First-principles data

PBEsol run on HgZnOSe in P3m1, on the lattice of HgZnOS finished: calculated energy band gap = 0.0 eV
r2SCAN run on rhombohedral ScLuCl₆ in R3 (remark: doubtful: it includes the strain energy of another functional's geometry) finished: ΔH_f = -2.5 eV per atom
GW (G₀W₀@PBEsol) run on Al2ScInN4 in P2/m, +0.8% uniaxial strain along [001] finished: calculated lowest direct band-gap energy E_dir = 3.283 eV
MACE-MPA-0 (machine-learned potential) run on orthorhombic Sn₃Co₂Fe in Cmmm (remark: without LO-TO splitting) finished: top zone-centre optical mode = 233 1/cm
PBE run on orthorhombic ordered SrHf₀.₅Zr₀.₅O₃ in Pmna finished: relative energy vs. C2/m ordering = 0.499 meV per atom
SevenNet-l3i5 (machine-learned potential) run on cubic SnHf₃O₈ in P-43m, under 5 GPa finished: volume per atom = 11 Å³ per atom
rSCAN run on orthorhombic ordered Cd₀.₅Zn₀.₅W₂O₅ in Amm2 (remark: doubtful: it includes the strain energy of another functional's geometry) finished: ΔH_f = -1.7 eV per atom
PBE run on B2 TiRu in Pm-3m finished: elastic stiffness c44 = 86.81 GPa, isotropic Poisson ratio (VRH) = 0.284, v_L (polycrystal) = 6.516 km s⁻¹, polycrystalline shear wave velocity = 3.577 km s⁻¹, Debye temperature from elastic constants = 485.4 K
HSE06 run on cubic lanthanum aluminium oxide finished: calculated energy band gap = 4.8 eV; vs experimental value: LaAlO3 (perovskite, R-3c): band gap 5.6 eV
PBEsol run on monoclinic TiAl₂Ba₃O₈ in Cm, biaxial ε_∥ = -1%, (001) plane finished: calculated energy band gap = 2.3 eV
PBE run on monoclinic ZnBe₃O₃Te in Pm finished: N(E) within ~0.2 eV of E_F = 0.081 states/eV per atom
PBE run on trigonal MoW₂O₉ in P-3m1 finished: ΔH_f = -2.0 eV per atom
PBE run on rhombohedral ordered In₀.₆Ga₀.₄P₀.₆As₀.₄ in R3m finished: volume per atom = 26 Å³ per atom
WC run on In7AlAs8 in Pmm2, +3% biaxial strain in the (001) plane finished: total energy per atom referenced to zero strain = 10.58 meV per atom, average in-plane stress (tensile positive) = 2.001 GPa
PBEsol run on trigonal Al₂ScGa₃N₆ in P31m finished: volume per atom = 11 Å³ per atom
MACE-MPA-0 (machine-learned potential) run on delta2-molybdenum mononitride finished: bulk modulus B = 359 GPa; vs experimental value: MoN (P63mc): bulk modulus 345 GPa (powder, synchrotron X-ray diffraction in a diamond anvil cell)
PET-MAD-S 1.6 (machine-learned potential) run on cubic tin ditelluride (SnTe₂) in Fd-3m, biaxially strained by +3% in the (001) plane, cell otherwise fixed finished: total energy per atom referenced to zero strain = 10.22 meV per atom, average in-plane stress (tensile positive) = 1.517 GPa
MACE-MPA-0 (machine-learned potential) run on tetragonal NbCoBa₂O₆ in P4/mmm finished: lowest ω_opt(Γ) (< 0 if imaginary) = -128.7 1/cm
rev-vdW-DF2 run on orthorhombic WSnO₅ in Pmma finished: ΔH_f = -1.9 eV per atom
MACE-MPA-0 (machine-learned potential) run on rhombohedral HfZn₂SiO₆ in R3 finished: lowest ω_opt(Γ) (< 0 if imaginary) = 65.96 1/cm
PBEsol run on monoclinic calcium zirconium trioxide (CaZrO₃) in Cm (remark: doubtful) finished: hole conductivity effective mass (directional harmonic mean) = 2.801 m₀
SevenNet-0 (machine-learned potential) run on Pt2BeSi in Fm-3m finished: elastic stiffness c11 = 176.4 GPa, elastic stiffness c12 = 231.4 GPa, elastic stiffness c44 = -7.05 GPa
PBEsol run on wurtzite SiGe in P63mc finished: shear modulus (VRH average) = 56.93 GPa, Young's modulus (Voigt–Reuss–Hill average) = 138.5 GPa, relative total energy (I-4m2 phase taken as zero) = 11.56 meV per atom
HSE06@PBE run on ZnHgS2 in P-4m2 finished: calculated energy band gap = 1.6 eV